r2SCAN+U+rVV10 gives CsNaCoCl4 [P2_1/m, monoclinic] a hole mass along the b-axis of 11 m₀ and an a-axis hole mass m_h,a of 19 m₀.

HSE06 hybrid DFT gives monoclinic Gd2MoO6 a theoretical E_g of 3.46 eV. In experiments on it, the band gap is 3.28 eV (powder, absorption edge from reflection spectrum).